Calculated properties

Task: estimate the DFT-PBEsol result for Sc4InN5 (I4/mmm).
Answer: E_form -1.62 eV/atom

Q: What does DFT-PBE give for a neutral vacancy on the I sublattice (V_I) (3-fold site) in orthorhombic strontium iodide (Pnma) (24-site supercell)?
A: The avg. 1NN radial relaxation around the defect (+ outward, − inward) is -0.066 Å and the maximum host-atom displacement is 0.093 Å.

Q: What does PBEsol+D3 give for the (11-20) surface of CuPt-ordered Ga2PAs (R3m) (4.0 Å film)?
A: The conduction band minimum below the vacuum level is 3.71 eV.

Q: What does DFT-PBE give for the β-lutetium pyrosilicate (110) surface (10.6 Å thick)?
A: The ionization potential (IP) is 6.61 eV.

Task: estimate the DFT (r2SCAN) result for the monoclinic TiHfSi4 (001) surface (C2/m) (19.2 Å thick).
Answer: density of states within about 0.2 eV of the Fermi energy 0.260 states/eV per atom

Q: What does LAK give for Co substituting for Ni in rammelsbergite (NiAs2) (Pnnm) (1 in 8) (remark: doubtful: it includes the strain energy of another functional's geometry)?
A: The energy of substitution is 0.17 eV.

Q: What does DFT (LDA) give for the wurtzite aluminum nitride (11-20) surface (P63mc) (6.3 Å thick) (remark: doubtful: it includes the strain energy of another functional's geometry)?
A: The surface energy σ is 2.50 J m⁻².

Q: What does DFT-PBE give for CaMgF4 (P4/mmm) (remark: doubtful: it includes the strain energy of another functional's geometry)?
A: The ΔH_mix relative to CaF2 (Fm-3m) and MgF2 (Fm-3m) is 42.23 meV atom⁻¹.

Q: What does DFT (LDA) give for the neutral C self-interstitial (C_i) in monoclinic Ti4C3 (C2/m) (Ti-rich chemical potentials, 28 atoms per supercell, biaxial ε∥ = +3% in (10-10)) (remark: doubtful: it includes the strain energy of another functional's geometry)?
A: The ΔEf is 0.22 eV.

Q: What does rev-vdW-DF2 give for a sheet of α-GeSe (Pnma) (2 layers)?
A: The computed minimum direct band gap is 1.016 eV.
As measured, GeSe (Pnma) has a smallest direct gap of 1.52 eV (nanostructure, 4 layers, diffuse reflectance).

Task: estimate the PBE0@PBE result for a 2D sheet of monoclinic Bi3SbSe3Te3 (Pm) (number of layers: 1) (remark: doubtful).
Answer: ionization potential (IP) 6.34 eV

Q: What does PET-MAD-S 1.6 (machine-learned potential) give for the wurtzite zinc selenide (11-20) surface (P63mc) (6.0 Å thick)?
A: The surface energy σ is 0.43 J m⁻².
Experiment gives ZnSe (F-43m) a surface energy of 0.6 J/m² ((110) face, fracture energy, fracture experiments).